r²SCAN with the coupling to phonons run on CuRhNd (space group Imma, no. 74) finished: γ (r2SCAN, with SOC correction if any) = 2.48 mJ/(mol K²)
r2SCAN meta-GGA run on Sc6Zr2O (space group P-3m1) finished: formation energy per atom = -0.68 eV per atom
Meep, on r²SCAN run on Y4ZrSi3 (space group P-31m) finished: polarization extinction ratio (PER) of the wire grid at 365 nm = 25.8 dB, wire-grid polarizer transmittance at 365 nm = 65 %
r2SCAN meta-GGA run on IrLa3 (space group Pnma, no. 62) finished: V/N = 31.8 A^3/atom
r²SCAN+U run on CrNaSi2O6 (space group C2/c, no. 15) finished: V/N = 10.5 A^3/atom [experimental value: volume 10.46 Å³/atom (diffraction)]
r²SCAN+rVV10 run on Sc2TeS2 (space group Immm) finished: V/N = 24.8 A^3/atom
the Boltzmann equation for a metal (on r²SCAN's electron-phonon coupling, with PBEsol's spin-orbit correction) run on PtTe (space group R-3m, no. 166) finished: electronic mean free path ℓ at T = 300 K from r²SCAN, with any spin–orbit coupling correction included = 8.7 nm, ρ_ph(300 K) from r2SCAN with any SOC correction = 15.64 micro-ohm cm, electrical resistivity of a square nanowire 8 nm wide at 300 K (r2SCAN, with any SOC correction) = 25.0 micro-ohm cm, Drude momentum relaxation time of electrons at 300 K in r2SCAN, with any spin-orbit coupling correction included = 10.6 fs, resistivity anisotropy ρ_max/ρ_min = 2.42, phonon-limited electrical resistivity at 300 K in the lowest-resistivity direction = 12.58 micro-ohm cm
Boltzmann equation in r²SCAN+rVV10 run on DySCl (space group P2_1/c, no. 14) finished: coherence fraction κ_C/(κ_P + κ_C) at 300 K from r2SCAN BTE calculations = 6.00 %, κ_L,max/κ_L,min (r2SCAN+vdW, 300 K) = 1.63, κ_lat along the lowest-conductivity axis (T = 300 K, r2SCAN+rVV10) = 2.10 W m⁻¹ K⁻¹, mean fractional phonon linewidth ⟨Γ/ω⟩ at T = 300 K from vdW-corrected r²SCAN = 2.1 %, orientation-averaged phonon thermal conductivity at 300 K from r²SCAN Boltzmann transport calculations = 2.90 W m⁻¹ K⁻¹